Computed values

MgGa2SnN4 in Pm, neutral Ga vacancy defect (Vac_Ga) (site 2 of 2), periodic cell with 32 atoms; GW (G0W0@r2SCAN); calculated largest eigenvalue gap in the neighborhood of the Fermi level 1.444 eV; calculated ε(lowest unoccupied) − ε(highest occupied) 1.444 eV
CuCdGaS3 in Cm; PBE0; calculated largest eigenvalue gap in the neighborhood of the Fermi level 2.102 eV; calculated ε(lowest unoccupied) − ε(highest occupied) 2.102 eV
ordered AlP0.25As0.25Sb0.5 in Amm2; HSE06; calculated largest eigenvalue gap in the neighborhood of the Fermi level 1.281 eV; calculated ε(lowest unoccupied) − ε(highest occupied) 1.281 eV
hexagonal gadolinium(III) oxide in P-3m1, S incorporated on the O sublattice (S_O) (4-fold site), site fraction 1/18; PBEsol; calculated largest eigenvalue gap in the neighborhood of the Fermi level 2.662 eV; calculated ε(lowest unoccupied) − ε(highest occupied) 2.662 eV; vs experiment: undoped Gd2O3 (Ia-3): band gap 5.4 eV (at an unstated temperature)
LiBiZr2O6 in R3, F substituting for O (site 2 of 2), 8.33% F; r2SCAN0 (remark: doubtful); calculated largest eigenvalue gap in the neighborhood of the Fermi level 2.326 eV
molybdenum(III) bromide (MoBr3) in Pmmn, neutral Cu interstitial (Cu_i), periodic cell with 32 atoms; mBEEF (remark: doubtful: the moment doesn't fit the electron count, so bands are partly filled on this k-mesh); calculated largest eigenvalue gap in the neighborhood of the Fermi level 1.514 eV; calculated ε(lowest unoccupied) − ε(highest occupied) 0.000 eV
CaMn2Bi2 in P-3m1, Ga incorporated on the Mn sublattice (Ga_Mn), site fraction 1/12; LC-ωPBE (remark: doubtful); calculated largest eigenvalue gap in the neighborhood of the Fermi level 3.660 eV; calculated ε(lowest unoccupied) − ε(highest occupied) 3.660 eV
Ga2Al3PAs4 in Imm2; HSE06; calculated largest eigenvalue gap in the neighborhood of the Fermi level 2.090 eV; calculated ε(lowest unoccupied) − ε(highest occupied) 2.090 eV